HSE03 predicts that MgBeSi2AsP3 (space group No. 1) has an energy of mixing from MgBeSi2As4 and MgBeSi2P4 in the I-4 structure of 3.389 meV/atom.
DFT (PBEsol) predicts that ZrTa2Ge6 (space group No. 21) has a density of states within about 0.4 eV of the Fermi level of 0.274 states/eV per atom and an energy of mixing from ZrGe2 and TaGe2 in the P6222 structure of -16.90 meV/atom.
optB88-vdW predicts that Ag on the Ge site in Cu2GeS3 (space group No. 44) (substituted fraction x = 1/5) has a density of states within about 0.4 eV of the Fermi level of 0.348 states/eV per atom.
r2SCAN meta-GGA gives the (1 1 0) surface plane of Y5NiAu4 (space group No. 123) (film 7.5 angstroms in thickness) a surface energy of 1.1 J/m2.
SCAN predicts that O on the N site (next to 2 Hf and 4 Ti) in HfTi3C2N2 (space group No. 47) (25% O-doped) has a density of states within about 0.4 eV of the Fermi level of 0.273 states/eV per atom.
vdW-DF2 gives As on the S site (site 4 of 4) in Ta2WMoS8 (space group No. 44) (substituted fraction x = 1/16) a density of states within about 0.4 eV of the Fermi level of 0.558 states/eV per atom.
DFT (PBEsol) gives the (11-20) surface of V4InAlC2 (space group P-6m2) (5.9 Å film) a surface energy of 2.8 J/m2.
r2SCAN meta-GGA predicts that Bi on the Te site (site 5 of 5) in Zr4SnSe5Te5 (space group No. 156) (substituted fraction x = 1/15) has a density of states within about 0.4 eV of the Fermi level of 0.263 states/eV per atom.
MS-B86bl predicts that a (10-10) film of Y3PSe2 (about 14 Å thick ({211} on the underlying cubic axes), with In for the outermost Y) has a work function of 4.0 eV.
HSE06 hybrid DFT predicts that P substituting for O in RaB2SnO6 (space group R-3) (1 in 18) has a lattice constant a of 5.117 Å, a lattice constant c of 18.52 Å, a mean distance from the doped site to its nearest neighbour of 1.908 Å and a change in volume per atom of 4.900 %.
HSE06 hybrid DFT gives a neutral Mo-on-Re antisite defect (site 2 of 2) in a sheet of MoReS4 (36-atom simulation cell, with respect to the elemental phases) (remark: doubtful: it includes the strain energy of another functional's geometry) a defect formation energy of -1.0 eV.
rVV10 gives Cu on the Zn site in BeZnI4 (space group No. 23) (substituted fraction x = 1/8) a net spin moment of the cell of 1 μB and a largest spin moment on one atom of 0.286 μB.
DFT (PBEsol) gives the (0 0 1) surface plane of Cu4MnSe4 (space group No. 121) (film 22.2 angstroms in thickness) a computed band gap of 0.0 eV.
DFT-LDA predicts that the (11-20) surface of PbSnTe2 (space group R-3m) (6.7 Å film) has a work function of 4.5 eV.
PET-OMat-S (machine-learned potential) predicts that the (001) surface of Ta10W (space group C2/m) (6.2 Å film) has a surface energy of 2.6 J/m2.
MACE-MPA-0 (machine-learned potential) predicts that Ti2Mo6Al (space group No. 12) has a bulk modulus of 224 GPa.
HSE03 gives a sheet of Ag2CdP2S6 (space group C2/c) (1 layer) a computed smallest direct gap of 2.969 eV. In the lab, bulk Ag2CdP2S6 (C2/c) shows a band gap of 2.49 eV (298 K, diffuse reflectance).
DFT (PBEsol) gives a (100) thin film of MnAl (approximately 8 Å thick, indexed in the ordered unit cell, with Ga on the outermost Al sites) a mean distance to the nearest neighbour of 2.573 Å, a height between the outermost atoms of 6.677 Å and a distance from a replaced site to the nearest atom of the rest of the film of 2.583 Å.
r2SCAN meta-GGA predicts that Sb on the P site (next to 2 Al and 2 B) in AlB2P2As (space group No. 5) (substituted fraction x = 1/12) has a substitution energy of 1.6 eV.
BEEF-vdW predicts that vanadium on the Sn site in fluorite-type PtSn2 (substituted fraction x = 1/16) has a density of states within about 0.4 eV of the Fermi level of 0.470 states/eV per atom, a spin polarisation near the Fermi level of 16.41 %, a net spin moment of the cell of 2.168 μB and a largest spin moment on one atom of 2.237 μB.
PBEsol+DMFT gives Sc6IrCo5 (space group No. 65) a largest lasting moment of a d shell in the paramagnet of 0.277 μB, a largest instantaneous moment of a d shell of 1.442 μB and a mass enhancement of the quasiparticles of 1.528.
HSE06 hybrid DFT predicts that Cu2ZnGa2S5 (space group No. 8) has an onset of strong absorption (10 per μm) of 3.312 eV, a reflectance at 589 nm of 21.55 %, a refractive index at 589 nm of 2.731, an extinction coefficient at 589 nm of 0.071, a refractive index at 193 nm of 2.866 and an extinction coefficient at 193 nm of 1.463.
EAM (force field) predicts that the (1 0 0) surface plane of Fe5Ni7 (space group No. 12) (film 10.5 angstroms in thickness) has a surface energy of 1.7 J/m2.
HSE06 hybrid DFT gives Sr3CaO4 (space group Cmmm) a lattice constant a of 7.174 Å, a lattice constant b of 10.14 Å and a lattice constant c of 3.585 Å.